DFT results

- ordered Sn0.25Si0.75 (space group P-4m2, No. 115), uniaxial strain ∥ [100]: +3%: evGW0@r2SCAN calculated band gap Eg 0.69 eV
- CoGa (space group P213): HSE (remark: doubtful: the run may have ended in a false, metastable or unconverged electronic or spin state) lowest zone-center optical phonon frequency (negative if imaginary) -506.8 cm^-1
- Sr2InTaO6 (space group C2/m, No. 12): GGA-PBEsol V/N 13.3 Å³ per atom [observed: volume = 13.61 Å³/atom (diffraction)]
- MgLuAu2Zn2 (space group P-3m1, No. 164), lattice parameters set to MgLaAu2Zn2 values: r²SCAN near-Fermi-level density of states (DOS, window half-width ≈ 0.2 eV) 0.413 states/eV per atom, orientationally averaged unscreened plasma frequency 6.341 eV, in-plane Drude plasma frequency 6.646 eV, c-axis unscreened plasma energy 5.681 eV, ρ0λ averaged over transport directions 11.25 10⁻¹⁶ Ω m², product of resistivity and electron mean free path in the ab plane 10.36 10⁻¹⁶ Ω m²
- GaAlAsSb (space group P3m1, No. 156): GGA-PBEsol (remark: doubtful: the gap is so narrow that the bands may be inverted) conduction-band effective mass 0.11 m_e
- Ti2W2CN (space group I-4m2, No. 119): SevenNet-l3i5 (machine-learned potential) K0 194 GPa
- GeSbSe3 (space group R-3, No. 148): rVV10 C44 12.43 GPa, Poisson's ratio νH in the Hill approximation 0.287
- PoO2 (space group Fm-3m), +3% biaxial strain in the (001) plane: HSE calculated Eg^dir 3.409 eV, strain energy 30.04 meV atom⁻¹, ⟨σ∥⟩ (tension positive) 11.59 GPa
- Mg3TiRh4 (space group P4/mmm, No. 123): GGA-PBEsol resistivity ρ at 300 K 6.6 micro-ohm cm
- Nb3VC2N2 (space group R-3m, No. 166): PET-OMat-S (machine-learned potential) V/N 10.7 Å³ per atom
- AlPS3Se (space group P1, No. 1): r²SCAN static dielectric constant 7.2
- Ge2Al3GaO8 (space group P1, No. 1): r²SCAN mean bond length at the Al site for 4-fold coordination 1.764 Å
- TaCoGe (space group P4/nmm), +0.75% uniaxial strain along [001]: GGA-PBEsol lowest zone-center optical phonon frequency (negative if imaginary) 93.02 cm^-1
- Sn2GeSi9 (space group P3m1, No. 156): SevenNet-l3i5 (machine-learned potential) lowest zone-center optical phonon frequency (negative if imaginary) 37.46 cm^-1
- ScInSnAl (space group Pmmm, No. 47): HSE lowest zone-center optical phonon frequency (negative if imaginary) 34.21 cm^-1
- CaMgSi (space group P4/nmm, No. 129): SCAN V/N 23.1 Å³ per atom [observed: CaMgSi (Pnma): volume = 22.68 Å³/atom (100 K, diffraction)]
- Fe (space group Fm-3m, No. 225), at 2.5 GPa: PET-OMAD-S (machine-learned potential) K0 315 GPa [observed: Fe (α, bcc, Im-3m) at ambient pressure: bulk modulus = 173 GPa (single crystal, 298 K, derived from measured single-crystal elastic constants)]
- SrMgSb (space group I4/mmm, No. 139), at 4 GPa: SevenNet-0+D3(BJ) (machine-learned potential) V/N 26.7 Å³ per atom
- Mn3CuN (space group P-4m2, No. 115): r²SCAN magnetization M 0.00 μB per atom
- AcCuSeO6 (space group P312, No. 149): GGA-PBEsol lowest zone-center optical phonon frequency (negative if imaginary) 103.1 cm^-1
- Be2Hg4TeSe5 (space group Cm, No. 8), -3% (001) biaxial strain: HSE longest center-to-vertex distance in the Te coordination polyhedron 2.753 Å, perpendicular strain ε⊥ along the (001) normal 2.058 %
- Rh2Cu3 (space group R-3m, No. 166), +1% (0001) biaxial strain: HSE calculated band gap Eg 0.00 eV
- SrLaAgSn (space group F-43m): r²SCAN V/N 30.3 Å³ per atom
- Al3In2As5 (space group Imm2): r2SCAN+rVV10 formation energy -0.50 eV atom⁻¹
- WPtMo2S8 (space group P-6m2, No. 187): rVV10 V/N 18.9 Å³ per atom
- ordered Al2Se1.5S1.5 (space group Cm, No. 8): HSE06+D3(BJ) calculated band gap Eg 2.24 eV
- KTe (space group Pbam): r2SCAN+D3(BJ) calculated Eg^dir 1.143 eV
- CoMn (space group Pm-3m, No. 221): vdW-DF magnetization M 2.03 μB per atom
- RbLuTe2 (space group R-3m), on the lattice of CsLuTe2: GGA-PBEsol static dielectric constant 14.3
- Hf2ZrTe5Se (space group Cm): r2SCAN+D3(BJ) V/N 30.1 Å³ per atom
- Sn3Ge3Se2Te4 (space group Cm): r2SCAN+rVV10 (remark: doubtful: the cell's symmetry or starting geometry may have kept it from a lower structure) harmonic mean of the directional hole effective masses 0.146 m_e
- HfTi2Os3Al6 (space group Imm2): HISS V/N 14.6 Å³ per atom